Within DFT-PBE, ZnMnNa$_2$P$_2$ (space group P-4m2) is found to have a density ρ of 3.382 g/cm3, a mean distance to the closest neighbouring atom of 2.645 Å, a length of lattice vector a of 4.034 Å, a cell length c of 6.886 Å and an average of the 4 shortest interatomic distances from the P site of 2.470 Å.

Nd$_2$O$_2$Te (space group P-3m1) was studied in MACE-MPA-0 (machine-learned potential), where its elastic tensor component C$_{44}$ equals 48.48 GPa, its Voigt-Reuss-Hill Poisson ratio ν$_{VRH}$ equals 0.271, its polycrystalline P-wave velocity equals 4.395 km s⁻¹, its shear sound speed (polycrystalline) equals 2.464 km s⁻¹ and its Θ$_D$ (elastic) equals 294.0 K.

Within DFT-r2SCAN, BNbO$_4$ (space group I4$_1$/amd) is found to have an atomic volume of 8.9 Å³/atom. In experiments on it, the volume is 8.81 Å³/atom (diffraction).

TiSi$_5$C$_6$ (space group P31m) was studied in DFT-PBE, where its E$_f$ equals -0.20 eV atom⁻¹.

GaFe$_3$C (space group Pm-3m) (ferromagnetic) was studied in DFT (LDA), where its computed energy gap equals 0.00 eV.

Within DFT-PBEsol, ordered K$_{0.5}$Li$_{0.5}$Te (space group P6$_3$/mmc) (remark: without LO-TO splitting) is found to have a highest phonon wavenumber at q = 0 (without LO–TO splitting) of 196 cm⁻¹.

Within DFT (LDA), ordered In$_{0.5}$Ga$_{0.5}$S$_{0.5}$Se$_{0.5}$ (space group Pm) (uniaxial [100] strain of +1.5%, laterally clamped) is found to have a conduction-band effective mass of 0.08 mₑ.

Within DFT-PBE, ordered In$_{0.125}$Ga$_{0.5}$Al$_{0.375}$N (space group Cm) is found to have a length of lattice vector a of 11.87 Å, a unit cell dimension b of 3.222 Å, a cell length c of 11.20 Å, a density ρ of 5.151 g/cm3, a mean distance to the closest neighbouring atom of 1.942 Å and a cell angle beta (conventional cell) of 117.9 degrees.

PbHg (space group P-6m2) was studied in DFT-PBEsol, where its atomic volume equals 26.7 Å³/atom.

Pb$_2$SbTaO$_6$ (space group P4/mmm) (at p = 8 GPa) was studied in DFT-PBE, where its DOS near E$_F$ (about ±0.2 eV) equals 0.213 states/eV per atom.

Within rSCAN, NaPSeTe (space group P3m1) (at p = 1.5 GPa) is found to have an atomic volume of 30.2 Å³/atom.

AlBN$_2$ (space group P3m1) (-3% (0001) biaxial strain) was studied in GW (G₀W₀@PBE), where its computed lowest direct band-gap energy E$_{dir}$ equals 6.010 eV.

Cu2Sb-type Fe$_2$As was studied in PET-OMat-S (machine-learned potential), where its atomic volume equals 13.4 Å³/atom. Experiment gives it a volume of 13.10 Å³/atom (diffraction).

MgSr2TeO6 (space group P4/mmm) (at 6 GPa) was studied in DFT (LDA), where its atomic volume equals 12.0 Å³/atom.

In$_2$NP (space group P3m1) was studied in DFT-r2SCAN, where its E$_f$ equals -0.05 eV atom⁻¹.

Au (space group Fm-3m) was studied in PW91, where its DOS near E$_F$ (about ±0.2 eV) equals 0.285 states/eV per atom, its average Fermi velocity equals 13.67 10⁵ m/s, its shear modulus (VRH average) equals 23.49 GPa, its E$_{Hill}$ equals 66.84 GPa, its elastic tensor component C$_{11}$ equals 158.5 GPa and its elastic tensor component C$_{12}$ equals 136.6 GPa. In the lab, it shows a shear modulus of 27 GPa (approximate value), a Young's modulus of 78.5 GPa (300 K), a C11 of 191 GPa (fcc) and a C12 of 157 GPa (fcc, single crystal, 298 K).

CoRuSi$_4$ (space group R-3m) was studied in DFT (LDA) (remark: doubtful: it includes the strain energy of another functional's geometry), where its E$_f$ equals -0.45 eV atom⁻¹.

Within GFN1-xTB (tight binding), ordered Ge$_{0.5}$Si$_{2.5}$N$_4$ (space group Pm) (uniaxial [010] strain of +3%, laterally clamped) is found to have a softest optical mode frequency at q = 0 (negative if unstable) of 124.7 cm⁻¹.

Ga$_3$Nb$_2$Hf$_3$ (space group P6$_3$/mcm) was studied in DFT (LDA), where its atomic volume equals 17.5 Å³/atom. Experiment gives it a volume of 18.30 Å³/atom (diffraction).

Within HSE06@PBE, LaMg$_4$NaSb$_4$ (space group P2/m) (cell parameters taken from NaMg$_4$LaBi$_4$) is found to have a computed energy gap of 0.96 eV.

A 2D form of MoNbTe$_4$ was studied in SevenNet-0 (machine-learned potential) (remark: without LO-TO splitting), where its highest phonon wavenumber at q = 0 (without LO–TO splitting) equals 206 cm⁻¹.

BiNaS$_2$ (space group R-3m) (at p = 4.5 GPa) was studied in DFT-PBEsol (remark: without LO-TO splitting), where its highest phonon wavenumber at q = 0 (without LO–TO splitting) equals 271 cm⁻¹.

Within bond-order (force field), wurtzite GaAs (space group P6$_3$mc) is found to have an atomic volume of 22.7 Å³/atom. As measured, GaAs (F-43m) has a volume of 22.59 Å³/atom (diffraction).

Within HSE06@PBE, ferroelectric NbLiO$_3$ (space group R3c) (under biaxial strain of -1.5% in the (10-10) plane, other dimensions fixed) is found to have a computed energy gap of 5.49 eV. Measurements on NbLiO3 (R3c) find an optical gap of 3.72 eV (single crystal, undoped).